Computed values

Crystal & Symmetry & Case & Theory & Remark & Calculated smallest direct gap [eV] & expt. \\
\hline
SnSiO4 & Cmmm, no. 65 & ε_biax = +2.4% in the (010) plane & HSEsol & - & 3.317 & - \\
Ga2InP3 & P3m1, no. 156 & - & HSE06@PBE & - & 1.833 & - \\
Zn3Cd4BeSe8 & Pm, no. 6 & - & PBE+D3 & - & 1.064 & - \\
GaSe (gallium monoselenide) & - & freestanding sheet, -0.5% uniaxial strain along the shortest lattice vector & HSE06@PBE & - & 2.729 & - \\
Janus SnSSe & P3m1, no. 156 & +1.5% (0001) biaxial strain, out-of-plane dimension fixed & MS2 & - & 1.362 & - \\
ZnBaAsF & P4/nmm, no. 129 & uniaxial strain ε = -2.4% along [100] & PBE+D4 & - & 0.329 & - \\
CaMg2SrH8 & P-3m1, no. 164 & - & HSE03 & - & 3.253 & - \\
LiC & Immm, no. 71 & - & HSE06@PBE & - & 4.573 & - \\
cristobalite-type boron orthophosphate & - & ε_biax = -2% in the (001) plane & HSE06@PBE & - & 9.586 & - \\
Pb2TiSnO6 & P4/mmm & - & PW91 & - & 1.850 & - \\
In3GaS6 & R3 & +1.5% uniaxial strain along [11-20] & HSE06@PBE & doubtful: the step to a band edge, which was taken from another method's bands, may not hold here & 1.139 & - \\
Mo2W2S3Te5 & Pm, no. 6 & uniaxial strain ε = -1.5% along [100] & PBE+D3(BJ) & - & 0.897 & - \\
PbNb2O6 (lead niobate) & R3, no. 146 & ε_biax = +1% in the (0001) plane & PBE0@PBE & - & 5.208 & - \\
Si6GeSn5 & P3m1, no. 156 & ε_biax = -2% in the (0001) plane & HSE06 & - & 0.250 & - \\
GaBNP & P3m1, no. 156 & - & LDA (VWN) & - & 0.467 & - \\
ZnMgO2 & P4/mmm, no. 123 & ε_biax = +3% in the (001) plane & HSE06@PBE & - & 3.894 & ZnMgO2 (alloy, P63mc): band gap = 4.5 eV (film) \\
PbBaCs2Cl6 & P4/mmm, no. 123 & at 6 GPa & PBE+D3 & - & 2.258 & - \\
Ag3ClBr2 & P-6m2, no. 187 & - & PBEsol & - & 0.677 & - \\
PbS & F-43m & - & AM05+SOC & - & 1.213 & PbS (rocksalt, Fm-3m): smallest direct gap = 0.41 eV (300 K, direct) \\
Mg2Cd4S5Te & P3m1, no. 156 & - & HSE03 & - & 1.034 & - \\
InGaN2 & R-3m, no. 166 & ε_biax = -2.4% in the (0001) plane & PBEsol & - & 0.736 & In0.5Ga0.5N (alloy, wurtzite, P63mc): band gap = 1.75 eV (film, 295 K, optical absorption) \\
Ge2ZrHfO6 & P4/mmm, no. 123 & - & PBE & - & 1.422 & - \\
GaInS2 & R3m, no. 160 & constrained to the InGaSe2 lattice & HSE06@PBE & - & 1.034 & - \\
wurtzite gallium monophosphide & - & - & GW (G0W0 from PBE) & - & 1.908 & GaP (P63mc): band gap = 2.19 eV (nanostructure, film, 10 K, photoluminescence excitation) \\
PbO & Pmn21 & +1.5% biaxial strain in the (010) plane & r2SCAN+rVV10 & - & 2.296 & unstrained PbO (P4/nmm): smallest direct gap = 2.84 eV (300 K, optical absorption) \\
K2HgO2 & I4/mmm & -1% uniaxial strain along [110] & HSE06@PBE & - & 3.787 & - \\
Mg6S4TeSe & P3, no. 143 & ε_biax = -2.4% in the (0001) plane & PBE0@PBE & - & 4.250 & - \\
Ge3HfO8 & Immm, no. 71 & +1.5% [010] uniaxial strain, lateral dimensions fixed & HSE06@PBE & - & 3.193 & - \\
GeSiN2O & P21 & +2% uniaxial strain along [010], other dimensions held & optB88-vdW & - & 3.575 & - \\
LuYAl2O6 & R32 & at 3 GPa & HSE06@PBE & - & 7.287 & - \\
Mo3WTe8 & Imm2, no. 44 & -3.6% (001) biaxial strain, out-of-plane dimension fixed & rev-vdW-DF2 & - & 0.846 & - \\
LuOI & P4/nmm & - & PBE+D3(BJ) & - & 3.454 & - \\